C6H5AgN2O2S (P212121): theory against experiment

Volume. Calculations give 10.42 Å³/atom with r2SCAN+rVV10. Measurements give 11.01 Å³/atom (298 K, diffraction).